Simulation summary

## YSc2In3Se6 in C2/m
rMS-RPBEl results
calculated largest E_g near the Fermi energy: 0.505 eV
calculated HOMO-LUMO gap: 0.505 eV

## SrH2O2 in Pnma, Ba substituting for Sr, 1 in 8
DFT (r2SCAN) results
calculated largest E_g near the Fermi energy: 4.691 eV
calculated HOMO-LUMO gap: 4.691 eV

## Li2TeCl6 in P-31m, neutral vacancy on the Li sublattice (V_{Li}), 27-atom cell
MGGAC results
calculated largest E_g near the Fermi energy: 3.265 eV
calculated HOMO-LUMO gap: 0.000 eV

## LaTiNO2 in P1, As atom occupying an O lattice site (As_{O}) (site 6 of 8), 12.5% As
hybrid DFT (HSE06) results
remark: doubtful
calculated largest E_g near the Fermi energy: 0.729 eV
net spin magnetic moment per cell: 0.500 μ_B
largest on-site spin moment: 0.208 μ_B

## stibnite diantimony trisulfide, Se atom occupying a S lattice site (Se_{S}) (3-fold site), 1 in 24
r²SCANh results
calculated largest E_g near the Fermi energy: 1.833 eV
calculated HOMO-LUMO gap: 1.833 eV
expt.: undoped Sb2S3 (orthorhombic layered stibnite, Pnma): band gap 1.73 eV (single crystal, UV-visible absorption)

## open-framework Si (Si24) in Cmcm
SCC-DFTB (tight binding) results
calculated largest E_g near the Fermi energy: 1.542 eV
calculated HOMO-LUMO gap: 1.542 eV
expt.: band gap 1.3 eV (orthorhombic o-Si24 (CAS zeolite type), quasidirect, approximate)

## Ruddlesden–Popper Sr3Ti2O7 in I4/mmm, In substituting for Ti, 1 in 8
DFT (LDA) results
remark: doubtful: the moment doesn't fit the electron count, so bands are partly filled on this k-mesh
calculated largest E_g near the Fermi energy: 1.868 eV
calculated HOMO-LUMO gap: 0.000 eV
expt.: undoped Sr3Ti2O7 (layered perovskite, I4/mmm): band gap 3.2 eV

## InGa3P2As2 in Pmm2
hybrid DFT (HSE06) results
calculated largest E_g near the Fermi energy: 1.456 eV
calculated HOMO-LUMO gap: 1.456 eV

## MgCu2SiS3Se in Cm, Br atom occupying a S lattice site (Br_{S}) (site 2 of 2), 1 in 12
hybrid DFT (HSE06) results
calculated largest E_g near the Fermi energy: 1.163 eV
calculated HOMO-LUMO gap: 1.163 eV
net spin magnetic moment per cell: 1 μ_B
largest on-site spin moment: 0.265 μ_B

## Cd3SeTe2 in P63mc, S substituting for Te (site 2 of 2), 1 in 12
HISS results
calculated largest E_g near the Fermi energy: 1.454 eV
calculated HOMO-LUMO gap: 1.454 eV

## K3TcC4N4O2 in P-1, neutral vacancy on the K sublattice (V_{K}) (6-fold site), 28-atom cell
DFT (LDA) results
calculated largest E_g near the Fermi energy: 2.041 eV
calculated HOMO-LUMO gap: 0.000 eV

## GaB4P4Sb in I-4
B3LYP results
calculated largest E_g near the Fermi energy: 2.295 eV
calculated HOMO-LUMO gap: 2.295 eV